First-principles data

[r2SCAN meta-GGA] SrRuTeO6 in #149, uniaxially strained by -1.6% along [0001] (remark: without LO-TO splitting): ω_max(Γ) = 677 cm^-1
[HSEsol] Gd6TeO12 in #148 (remark: without LO-TO splitting): ω_max(Γ) = 721 cm^-1
[PET-OMAD-S (machine-learned potential)] GeSi7 in Cm, -1.6% biaxial strain in the (001) plane (remark: without LO-TO splitting): ω_max(Γ) = 510 cm^-1
[WC] RuSe2 in #136 (remark: without LO-TO splitting): ω_max(Γ) = 296 cm^-1
[Stillinger-Weber (force field)] CdZn3S3Se in #160, shear strain of +3% between the [0001] and [11-20] directions (remark: without LO-TO splitting): ω_max(Γ) = 456 cm^-1
[r2SCAN meta-GGA] ordered Ba0.8Ca0.2Se in #166, shear strain of +1.12% between the [0001] and [1-100] directions (remark: without LO-TO splitting): ω_max(Γ) = 215 cm^-1
[PET-OMat-S (machine-learned potential)] Cu3Ga in #225 (remark: without LO-TO splitting): ω_max(Γ) = 208 cm^-1
[r2SCAN meta-GGA] BaMgZrSe4 in #125, biaxial ε∥ = +2.4%, (001) plane (remark: without LO-TO splitting): ω_max(Γ) = 338 cm^-1
[r2SCAN meta-GGA] anticotunnite Li2O, biaxial ε∥ = -1.2%, (001) plane (remark: without LO-TO splitting): ω_max(Γ) = 695 cm^-1; vs experiment: unstrained Li2O (antifluorite, Fm-3m): highest zone-centre phonon = 520 cm⁻¹ (powder, Raman spectroscopy)
[r2SCAN+D3(BJ)] stibnite Sb2S3, biaxial ε∥ = +4.5%, (001) plane (remark: without LO-TO splitting): ω_max(Γ) = 339 cm^-1
[r2SCAN meta-GGA] δ′-Ti2N, under biaxial strain of +2% in the (001) plane, other dimensions fixed (remark: without LO-TO splitting): ω_max(Γ) = 624 cm^-1
[DFT (PBEsol)] K2Li2HfSe4 in C2/m (remark: without LO-TO splitting): ω_max(Γ) = 427 cm^-1
[HSE06 hybrid DFT] InAl4P5 in R3m (remark: without LO-TO splitting): ω_max(Γ) = 481 cm^-1
[rVV10] BaS2O6 in R3 (remark: without LO-TO splitting): ω_max(Γ) = 1143 cm^-1
[DFT (PBEsol)] NiSbAs in P21/c (remark: without LO-TO splitting): ω_max(Γ) = 268 cm^-1
[PET-OMAD-S (machine-learned potential)] Sr2ZnSi in #38 (remark: without LO-TO splitting): ω_max(Γ) = 258 cm^-1